- YPd6Si (space group P4/mmm): AM05 volume 15.3 Å³ per atom
- hexagonal Sn1 Ti2 (space group P6_3/mmc), under an applied pressure of 4 GPa: vdW-DF3-opt2 volume 17.4 Å³ per atom [experimental value: Sn1 Ti2 (P63/mmc) at ambient pressure: volume 17.81 Å³/atom (diffraction)]
- AgSnSb (space group F-43m), +2.25% uniaxial strain along [001]: r²SCAN volume 26.5 Å³ per atom
- cubic Ba2 Bi1 O6 Sc1 (space group Fm-3m): r²SCAN+rVV10 volume 14.6 Å³ per atom
- NaGdSe2 (space group R-3m), -0.8% biaxial strain in the (0001) plane: PET-OMat-S (machine-learned potential) volume 26.3 Å³ per atom
- orthorhombic Ni5 Ti1 (space group Cmmm), under uniaxial strain of -2% in the [001] direction: LDA volume 10.6 Å³ per atom
- monoclinic ordered Ga0.5Al0.5P (space group C2/m): PET-OMat-S (machine-learned potential) volume 21.2 Å³ per atom
- SrN6 (space group Fddd): SevenNet-l3i5 (machine-learned potential) volume 15.6 Å³ per atom
- Li3LaAs2 (space group P-3m1): LC-ωPBE volume 18.8 Å³ per atom
- tetragonal Hf5 Pd1 (space group P4/mmm): vdW-DF3-opt1 volume 20.1 Å³ per atom
- Sc2S2Se (space group Immm), +1% uniaxial strain along [001]: PBEsol volume 22.1 Å³ per atom
- trigonal Ga5 In1 P5 Sb1 (space group P3m1), under biaxial strain of +1.2% in the (0001) plane: SevenNet-0 (machine-learned potential) volume 23.4 Å³ per atom
- RuNO2F6 (space group Cmmm), at 3 GPa: rVV10 (remark: doubtful: it relaxed to a cell whose proportions differ from the given one's by over 8%) volume 11.8 Å³ per atom
- tetragonal Au2 La1 Ti1 Zn1 (space group I-4m2): OFR2 volume 20.6 Å³ per atom
- Cu2ZnGeS2Se2 (space group Fmm2): r²SCAN+SOC volume 20.1 Å³ per atom
- monoclinic ordered Sn0.2Si0.8 (space group C2/m): LDA volume 22.3 Å³ per atom